compound & symmetry & system & method & result & experimental value \\
\hline
VAgCd2 & P4/mmm & - & TM & volume per atom 18.1 A^3/atom & - \\
tetragonal YCu$_{2}$Sn$_{2}$ & P4/nmm, tetragonal & biaxial ε$_{∥}$ = -1%, (001) plane & r2SCAN & a-axis lattice constant 4.298 Å; cell length c 10.85 Å; theoretical density 7.516 g/cm^3; ⟨d$_{NN}$⟩ 2.684 Å; minimum first-shell distance around Sn 2.482 Å; longest center-to-vertex distance in the Sn coordination polyhedron 2.637 Å & - \\
copper molybdate-III & - & biaxial ε$_{∥}$ = -2%, (001) plane & r2SCAN & a-axis lattice constant 4.638 Å; b 4.769 Å; cell length c 5.968 Å; theoretical density 5.683 g/cm^3; ⟨d$_{NN}$⟩ 1.833 Å; minimum first-shell distance around Cu 1.904 Å & CuMoO4 (P-1): a = 4.737, b = 4.872, c = 5.864 Å (crystal structure determination, on the paper's own axes) \\
rhombohedral BaOsF$_{6}$ & R$\bar{3}$m, rhombohedral & - & HSE06 & largest single-site spin moment (m$_{max}$) 1.244 Bohr magnetons & - \\
FeUS3 & Cmcm & +2.4% axial strain in the [001] direction & PBEsol+SOC & electronic DOS in a window of about ±0.2 eV centered on the Fermi energy 1.401 states/eV per atom; largest single-site spin moment (m$_{max}$) 1.525 Bohr magnetons; magnitude of the largest atomic orbital magnetic moment 1.845 Bohr magnetons & - \\
rhombohedral CuRhAl$_{12}$ & R$\bar{3}$, rhombohedral & - & r2SCAN & volume per atom 15.1 A^3/atom & - \\
monoclinic Cu$_{2}$In$_{3}$Bi$_{2}$ & C2/m, monoclinic & - & r2SCAN & theoretical density 9.016 g/cm^3; ⟨d$_{NN}$⟩ 2.792 Å; a-axis lattice constant 14.49 Å; b 3.291 Å; cell length c 6.873 Å; lattice angle β of the conventional cell 91.52 ° & - \\
trigonal CaSn$_{2}$Te$_{3}$ & P$\bar{3}$m1, trigonal & biaxially strained by +2% in the (0001) plane, cell otherwise fixed & HSE06 & calculated minimum vertical band gap 1.008 eV; hole effective mass (harmonic mean over directions) 0.172 mₑ; strain-induced change in total energy 7.254 meV atom⁻¹; avg. in-plane stress (+ = tension) 1.745 GPa & - \\
hexagonal ZrIrPb & P$\bar{6}$2m, hexagonal & - & PET-MAD-S 1.6 (machine-learned potential) & incompressibility 149 GPa & - \\
orthorhombic FeCoMn & Pnma, orthorhombic & +2% strain along [010], no Poisson relaxation & r2SCAN & ⟨d$_{NN}$⟩ 2.419 Å; minimum first-shell distance around Fe 2.415 Å; longest center-to-vertex distance in the Fe coordination polyhedron 2.461 Å & - \\
KCNS & Pbcm & - & PBEsol & volume per atom 20.5 A^3/atom & volume = 20.93 Å³/atom (diffraction) \\
tetragonal mercury sulfide & P4$_{2}$/mnm, tetragonal & - & AM05 & volume per atom 27.2 A^3/atom & HgS (F-43m): volume = 25.05 Å³/atom (diffraction) \\
orthorhombic HfZrNi$_{2}$Au & Cmmm, orthorhombic & biaxial ε$_{∥}$ = -1%, (001) plane & r2SCAN & strain-induced change in total energy 2.675 meV atom⁻¹; avg. in-plane stress (+ = tension) -2.467 GPa & - \\
Sb4Ta2O11 & P-1 & - & SevenNet-0 (machine-learned potential) & incompressibility 42 GPa & - \\
monoclinic AuAsO$_{4}$ & C2/c, monoclinic & - & r2SCAN & calculated band gap 2.28 eV & - \\
CaNi2GeSi & P4/nmm & - & HISS & electronic DOS in a window of about ±0.2 eV centered on the Fermi energy 0.325 states/eV per atom; G$_{VRH}$ 55.18 GPa; isotropic Young's modulus in the Voigt–Reuss–Hill (VRH) scheme 143.0 GPa; elastic constant C$_{11}$ 212.8 GPa; elastic constant C$_{13}$ 91.16 GPa; elastic constant C$_{33}$ 168.4 GPa & - \\
triclinic ordered KAl$_{0.5}$Ga$_{0.5}$Se$_{2}$ & P1, triclinic & - & r2SCAN & conduction-band effective mass 0.35 mₑ & - \\
tetragonal Sr$_{2}$FeAsO$_{6}$ & I4/m, tetragonal & FM ordering & GW (G₀W₀@r2SCAN) & calculated band gap 2.95 eV & - \\
Pb4SSe2Te & C2/m & -0.75% biaxial strain in the (001) plane & GFN1-xTB (tight binding) & volume per atom 25.9 A^3/atom & - \\
monoclinic SnCdSeTe & P2$_{1}$/m, monoclinic & in the unit cell of SnGeSeTe & HSE06 & calculated band gap 0.00 eV & - \\
rhombohedral Rh$_{2}$NiAl$_{4}$ & R$\bar{3}$m, rhombohedral & biaxial ε$_{∥}$ = -4.5%, (0001) plane & PBEsol & electronic DOS in a window of about ±0.2 eV centered on the Fermi energy 0.260 states/eV per atom; strain-induced change in total energy 56.28 meV atom⁻¹; avg. in-plane stress (+ = tension) -14.26 GPa & - \\
tetragonal V$_{5}$Mn$_{3}$ & P4/mmm, tetragonal & - & PET-OMat-S (machine-learned potential) & elastic constant C$_{44}$ 83.91 GPa; ν$_{H}$ 0.303; polycrystalline longitudinal sound velocity 6.954 km s⁻¹; v$_{t}$ (polycrystal) 3.698 km s⁻¹; θ$_{D}$^el 534.1 K & - \\
orthorhombic calcium scandate & Pnma, orthorhombic & applied [100]–[010] shear of +1.8% & rigid-ion Morse (force field) & strain-induced change in total energy 0.870 meV atom⁻¹; τ$_{shear}$ 1.305 GPa & - \\
TaWMo2C4 & P3m1 & at 3 GPa & MACE-MPA-0 (machine-learned potential) & volume per atom 10.5 A^3/atom & - \\
tetragonal HfAu$_{2}$ & I4/mmm, tetragonal & - & PBEsol & volume per atom 17.9 A^3/atom & - \\
alpha-Bi2SeO5 & Aem2 & - & r2SCAN+D3(BJ) & volume per atom 15.8 A^3/atom & volume = 15.91 Å³/atom (293 K, diffraction) \\
hexagonal CrSn$_{2}$ & P6$_{2}$22, hexagonal & biaxially strained by +1.5% in the (0001) plane, cell otherwise fixed & PBEsol & electronic DOS in a window of about ±0.2 eV centered on the Fermi energy 0.712 states/eV per atom; spin polarization near the Fermi level 7.74 %; largest single-site spin moment (m$_{max}$) 2.614 Bohr magnetons; strain-induced change in total energy 3.684 meV atom⁻¹; avg. in-plane stress (+ = tension) 2.220 GPa & - \\
orthorhombic ordered Mg$_{0.5}$Zn$_{0.5}$SnO$_{2}$ & Imm2, orthorhombic & - & AK13 & conduction-band effective mass 0.34 mₑ & - \\
tetragonal ordered Zr$_{0.5}$Ti$_{0.5}$FeIrGa & I$\bar{4}$, tetragonal & - & r2SCAN & electronic DOS in a window of about ±0.4 eV centered on the Fermi energy 0.441 states/eV per atom; ΔE relative to the P$\bar{4}$m2 ordered structure (100% unlike pairs) 126.8 meV atom⁻¹ & - \\
cubic perovskite BaNbO$_{3}$ & - & biaxial ε$_{∥}$ = -2%, (110) plane & PET-OMAD-S (machine-learned potential) & volume per atom 13.3 A^3/atom & unstrained BaNbO3 (Pm-3m): volume = 13.18 Å³/atom (diffraction) \\
trigonal ordered In$_{0.25}$Ga$_{0.75}$P$_{0.25}$As$_{0.75}$ & P3m1, trigonal & - & PBEsol & volume per atom 23.4 A^3/atom & - \\
orthorhombic BaIrIn$_{2}$ & Cmcm, orthorhombic & biaxial ε$_{∥}$ = -0.5%, (001) plane & r2SCAN & volume per atom 26.2 A^3/atom & unstrained BaIrIn2 (Cmcm): volume = 25.71 Å³/atom (diffraction) \\